DFT results

formula, symmetry, system, functional, remark, result, measured
Zr₂ScN₃, No. 71, -, PBE, -, density of states N(E) averaged over approximately E_F ± 0.4 eV 0.261 states/eV per atom, -
Hg2SeTe, P3m1, "(11-20) surface, 4.6 Å film", HSE06, -, calculated band-gap energy 2.16 eV, -
Sc₃AlN₄(010) surface, No. 12, 6.2-Å-thick slab, PBE, -, E_vac − E_CBM 2.42 eV, -
WMoTe₄, No. 59, "two-dimensional (2D) nanosheet, layer number N = 1", HSE06, -, E_vac − E_CBM 3.51 eV, -
orthorhombic nickel monogermanide(100) surface, No. 62, 5.3-Å-thick slab, r²SCAN+rVV10, -, calculated band-gap energy 0.00 eV, -
TiMoN2, P-6m2, -, PET-OMAD-S (machine-learned potential), -, bulk modulus K 297 GPa, -
hafnium titanate (HfTiO₄), No. 12, "(100) surface, 15.4-Å-thick slab", PBE, -, mean nearest-neighbor separation 1.951 Å; distance between the top and bottom atomic planes of the slab 13.74 Å; minimum nearest-neighbour distance 1.872 Å, -
boron antimonide (BSb), No. 42, "two-dimensional (2D) nanosheet, 3-layer slab", rev-vdW-DF2, "doubtful: the cells may differ in a second way, such as a distortion that only some of them made, so their differences needn't come from the stated change", E_vac − E_VBM 5.04 eV, -
Ni2SiGe, Pmc21, "(010) surface, 5.8 Å film", PBE, -, E_surf 1.88 J m⁻², -
Ga3Al2P3As2, R3m, "(11-20) surface, 3.9 Å film", PBE, -, E_vac − E_VBM 5.71 eV, -
rock-salt hafnium(IV) carbide, -, "vanadium dopant on a Hf site, sublattice concentration 1/16", TPSS, doubtful: it includes the strain energy of another functional's geometry, substitution energy 2.01 eV, -
MgZn₂S₃, No. 156, -, SevenNet-l3i5 (machine-learned potential), -, volume per atom 21.2 Å3/atom, -
Cu, Fm-3m, "(111) surface, 10.3 Å film", PBE, -, vacuum work function 4.75 eV, "work function = 4.94 eV (single crystal, (111) face, clean surface)"
HfZr₄C₂N₃, No. 8, "P dopant on a C site (PC) (next to 2 Hf and 4 Zr), sublattice concentration 1/6", SevenNet-l3i5 (machine-learned potential), -, substitution energy 0.50 eV, -
In3GaN4, P3m1, "Mg substituting for Ga, 1 in 4", PBE, -, substitution energy 0.35 eV, -
Al2InGaSe4, -, "neutral Al vacancy (next to 1 In and 3 Se) in a sheet, 32-atom cell", PBE, -, E_vac − E_CBM 5.68 eV, -
Mg₃ZnS₃O, No. 38, -, PBEsol, -, crystal density 3.198 g cm⁻³; mean nearest-neighbor separation 2.147 Å; unit-cell parameter a 3.634 Å; lattice parameter b 9.047 Å; c 7.912 Å; mean separation ⟨d⟩ between oxygen and its 6 closest neighbors 2.459 Å, -
zirconium(IV) oxide (ZrO₂), No. 68, "Nb dopant on a Zr site (NbZr), doped at 1 in 8, biaxially strained by +2% in the (110) plane", PBEsol, -, net spin magnetic moment per cell 1 μ_B; largest single-site spin moment (m_max) 0.694 μ_B, -
Na₂CdPb(110) surface, No. 216, 10.6-Å-thick slab, r2SCAN, -, calculated band-gap energy 0.00 eV, -
chalcopyrite silver aluminium diselenide(110) surface, -, 10.7-Å-thick slab, PBE, -, E_surf 0.31 J m⁻², -
CoPt(11-20) surface, No. 166, 6.6-Å-thick slab, r2SCAN, doubtful: it includes the strain energy of another functional's geometry, E_surf 2.07 J m⁻², -
Hf₂TiZrO₈, No. 38, -, PET-MAD-S 1.6 (machine-learned potential), -, volume per atom 10.9 Å3/atom, -
AlB₅N₆, No. 8, "C dopant on a N site (CN) (site 2 of 6), sublattice concentration 1/18", r²SCAN+rVV10, doubtful: it includes the strain energy of another functional's geometry, substitution energy 4.15 eV, -
In₅P₃As₂, No. 119, -, WC, doubtful: it includes the strain energy of another functional's geometry, ΔH_f -0.20 eV per atom, -
TaRuCo₂, No. 123, "Pd dopant on a Ru site (PdRu), 25% Pd doping", PBE, -, unit-cell parameter a 3.755 Å; c 3.700 Å; average distance from the impurity site to the 12 nearest atoms 2.662 Å; relative variation of the volume per atom 0.462 %, -
AuCuSn2, P-3m1, -, SevenNet-0 (machine-learned potential), -, bulk modulus K 75 GPa, -
MgZnF4, Cmmm, "(010) surface, 13.5 Å film", PBE, -, calculated band-gap energy 3.92 eV, -
TaW₂N₃, No. 187, -, PET-OMat-S (machine-learned potential), without LO-TO splitting, maximum zone-center phonon frequency (no LO-TO splitting) 485 cm^-1, -
ditantalum pentoxide (Ta₂O₅), No. 55, -, rSCAN, doubtful: it includes the strain energy of another functional's geometry, ΔH_f -2.98 eV per atom, Ta2O5 (phase not stated): formation enthalpy = -2047 kJ/mol (298 K)
KCaCO₃F, No. 187, -, PBE, -, unit-cell parameter a 5.153 Å; c 4.494 Å; crystal density 2.542 g cm⁻³; mean nearest-neighbor separation 1.782 Å; minimum nearest-neighbour distance 1.293 Å, "a = 5.101, c = 4.455 Å (295 K, diffraction)"
LiF, Fm-3m, "neutral F interstitial, 32-atom cell, Li-rich", r²SCAN+rVV10, doubtful: it includes the strain energy of another functional's geometry, defect formation energy 8.35 eV, -
Zr₂NbN₃(10-10) surface, No. 164, 11.0-Å-thick slab, PBEsol, -, vacuum work function 3.83 eV, -